DFT results

As measured, Bi2O3 (P-421c) has a bulk modulus of 38 GPa (powder, synchrotron X-ray diffraction in a diamond anvil cell). When Bi2O3 [P-421c] is calculated with r2SCAN, the slope of Eg versus pressure is -77.9 meV/GPa, the theoretical dE_g/d ln V is 2.71 eV, the theoretical hydrostatic deformation potential of the lowest direct gap (dE/d ln V) is 2.71 eV and the K is 34.8 GPa. We ran r2SCAN on LaAsP4 [P21/m, #11] and found that its slope of Eg versus pressure is -7.4 meV/GPa, its theoretical dE_g/d ln V is 0.39 eV and its K is 53.2 GPa. We ran r2SCAN on AgCuS (silver copper sulfide) [Pnma, #62] and found that its slope of Eg versus pressure is 32.6 meV/GPa, its theoretical dE_g/d ln V is -1.33 eV, its theoretical hydrostatic deformation potential of the lowest direct gap (dE/d ln V) is -1.33 eV and its K is 40.9 GPa. When monoclinic LiVO3 [C2/c] is calculated with r2SCAN, the slope of Eg versus pressure is 9.4 meV/GPa, the theoretical dE_g/d ln V is -0.44 eV, the theoretical hydrostatic deformation potential of the lowest direct gap (dE/d ln V) is -0.01 eV and the K is 47.0 GPa. We ran r2SCAN on Al2Ge2O7 [C2/c, #15] and found that its slope of Eg versus pressure is 61.8 meV/GPa, its theoretical dE_g/d ln V is -7.14 eV, its theoretical hydrostatic deformation potential of the lowest direct gap (dE/d ln V) is -7.14 eV and its K is 115 GPa. We ran r2SCAN on PdBiAgS3 [P212121, #19] and found that its slope of Eg versus pressure is 51.4 meV/GPa, its theoretical dE_g/d ln V is -1.54 eV, its theoretical hydrostatic deformation potential of the lowest direct gap (dE/d ln V) is -1.61 eV and its K is 29.9 GPa. We ran r²SCAN+rVV10 on GeSb6Te10 [R-3m, #166] and found that its slope of Eg versus pressure is -152 meV/GPa, its theoretical dE_g/d ln V is 4.62 eV and its K is 30.3 GPa. We ran r2SCAN on SrSiP2O8 [C2/m, #12] and found that its slope of Eg versus pressure is 66.1 meV/GPa, its theoretical dE_g/d ln V is -5.48 eV, its theoretical hydrostatic deformation potential of the lowest direct gap (dE/d ln V) is -6.15 eV and its K is 83.0 GPa.